- tetragonal Au2 Hg1 S2 in I-42d, tetragonal: r2SCAN+rVV10 E_f -0.09 eV atom⁻¹
- orthorhombic As4 Cs2 Mn7 Te2 in Fmm2, orthorhombic: r2SCAN+rVV10 E_f -0.65 eV atom⁻¹
- orthorhombic Ba1 In4 La1 in Pmma, orthorhombic: r2SCAN maximum local magnetic moment 0.23 μB, magnetization 0.05 T, magnitude of the spin polarization at the Fermi level 16 %, lowest energy among non-FM spin configurations, referenced to FM 11 meV per magnetic atom
- Na3Al(BO3)2 in P-1: r2SCAN E_f -2.52 eV atom⁻¹
- tetragonal Fe1 Mn1 Ni8 Sc2 in P-4m2, tetragonal: r2SCAN E_f -0.31 eV atom⁻¹
- trigonal thallium(I) sulfide in P-3, trigonal: r2SCAN+rVV10 cell volume per atom 29.0 Å3/atom [measured: Tl2S (R3): volume = 28.71 Å³/atom (diffraction)]
- monoclinic MnSb2S4 in C2/m: r2SCAN+rVV10 mean discharge potential against lithium with a lower cut-off of 0.05 V 1.44 V, lithium storage capacity with a lower cutoff voltage of 0.05 V 879 mAh/g, ΔV/V (Li half-cell, discharged to 0.05 V) 115 %
- rhombohedral Al1 B2 Eu1 O6 in R-3, rhombohedral: r2SCAN E_f -2.98 eV atom⁻¹
- orthorhombic Ba1 Cd1 Pt1 in Pnma, orthorhombic: r2SCAN mass density 9.28 g/cm3, decomposition energy (negative if stable) -11 meV/atom, atomisation energy per atom 3.64 eV atom⁻¹, electronic density of states at the Fermi level N(EF) 0.32 per eV per atom
- rhombohedral magnesium hexafluorozirconate in R-3, rhombohedral: DD-r2SCANH with spin-orbit coupling DD-r2SCANH minimum direct gap minus fundamental gap 0.05 eV
- hexagonal Eu1 S5 Zr4 in P63/mmc, hexagonal: r2SCAN mass density 5.95 g/cm3, decomposition energy (negative if stable) 83 meV/atom, atomisation energy per atom 5.87 eV atom⁻¹, electronic density of states at the Fermi level N(EF) 0.07 per eV per atom
- Ti4InSnN2 in P-6m2: r2SCAN E_f -1.18 eV atom⁻¹
- orthorhombic Fe3 S4 Tl2 in Ibam, orthorhombic: r2SCAN net spin moment 0.00 μB/atom
- monoclinic Bi1 Te2 in C2/m, monoclinic: r2SCAN+rVV10 cell volume per atom 36.9 Å3/atom
- orthorhombic Al1 As2 Cs2 K1 in Ibam, orthorhombic, gap: HSE06, wavelength: 589, thickness: 500: r2SCAN+rVV10 with independent particles and HSE06's gap, where absorption reaches 1 per μm photon energy at α = 1 × 10⁴ cm⁻¹ 1.98 eV
- tetragonal I2 Li1 Mn2 N1 in I4mm, tetragonal: r2SCAN calculated band-gap energy 1.24 eV